{"formula": "TaNb₂VP₄", "sg": "Cm", "xc": "GGA-PBEsol", "mixing enthalpy with respect to Cm TaNb₃P₄ and Cm TaV₃P₄ [meV/atom]": 15.37}
{"formula": "O3-NaTiO2", "sg": "R-3m", "case": "Co substituting for Ti, 1 in 7", "xc": "LDA", "density of states N(E) averaged over approximately EF ± 0.4 eV [states/eV per atom]": 0.388}
{"formula": "elemental selenium", "sg": "P3₁21", "case": "neutral vacancy (V_{Se}), biaxial ε∥ = -0.8% on (0001), 27 atoms/cell", "xc": "SCAN", "calculated energy gap between occupied and unoccupied states [eV]": 0.000}
{"formula": "copper thiochromite", "sg": "I4₁/amd", "case": "neutral copper vacancy (V_{Cu}), 28 atoms per supercell, pure elements as reference", "xc": "PET-OMat-S (machine-learned potential)", "formation energy E_f [eV]": 1.24}
{"formula": "Cs₂PbSnBrCl₅", "sg": "P4/mmm", "xc": "HSE06", "calculated energy gap [eV]": 1.45}
{"formula": "fcc palladium", "case": "(111) surface, 9.0 Å thick film", "xc": "GGA-PBEsol", "⟨dNN⟩ [angstrom]": 2.733, "distance between the top and bottom atomic planes of the slab [angstrom]": 6.713, "shortest interatomic distance [angstrom]": 2.728}
{"formula": "HfZrTiN₃", "sg": "P3m1", "case": "neutral zirconium vacancy (V_{Zr}), 24 atoms per supercell, pure elements as reference", "xc": "PET-OMat-S (machine-learned potential)", "formation energy E_f [eV]": 2.61}
{"formula": "MgSn₂GeO₄", "case": "two-dimensional crystal", "xc": "r²SCAN", "frequency of the highest optical mode at Γ in the computed cell [cm⁻¹]": 612.2}
{"formula": "Pb₆SSe₅", "sg": "C2/m", "xc": "LDA", "B0 [GPa]": 60}
{"formula": "TiMoN₂", "sg": "C2/m", "case": "neutral nitrogen vacancy (V_{N}) (next to 4 Mo and 2 Ti), supercell of 32 atoms", "xc": "GGA-PBEsol", "mean radial displacement of the defect's first coordination shell (positive outward) [angstrom]": 0.053, "maximum change in position of a host atom [angstrom]": 0.070}
{"formula": "MgZnSi₂N₄", "sg": "P2₁", "case": "sulfur atom occupying a nitrogen lattice site (S_{N}) (site 2 of 4), 1 out of 16", "xc": "PW91", "remark": "doubtful: it includes the strain energy of another functional's geometry", "substitution energy E_sub [eV]": 3.77}
{"formula": "Zr₆CN₃", "sg": "R3", "case": "oxygen atom occupying a nitrogen lattice site (O_{N}) (site 3 of 3), 1 out of 9", "xc": "GGA-PBE", "cell parameter a [angstrom]": 5.681, "c-axis length [angstrom]": 15.82, "average nearest-neighbor distance at the 6-coordinate dopant site [angstrom]": 2.326, "relative change in volume per atom [%]": -0.011}
{"formula": "WC-type molybdenum monophosphide", "case": "(112̄0) surface, 9.7 Å thick film", "xc": "optB86b-vdW", "density of states N(E) averaged over approximately EF ± 0.2 eV [states/eV per atom]": 0.907}
{"formula": "Sc₄AlGaN₆", "sg": "C2/m", "xc": "GGA-PBEsol", "Al–neighbour distance averaged over the 6 closest atoms [angstrom]": 2.117, "Ga–neighbour distance averaged over the 6 closest atoms [angstrom]": 2.194}
{"formula": "molybdic oxide-II", "sg": "P2₁/m", "observed": "MoO3 (orthorhombic, Pnma): band gap 3.03 eV (powder, UV-vis diffuse reflectance)", "xc": "SCAN", "calculated energy gap [eV]": 2.03}
{"formula": "WMoS₂Se₂", "sg": "P3m1", "case": "niobium atom occupying a tungsten lattice site (Nb_{W}), 1 out of 4", "xc": "SevenNet-l3i5+D3(BJ) (machine-learned potential)", "substitution energy E_sub [eV]": -0.50}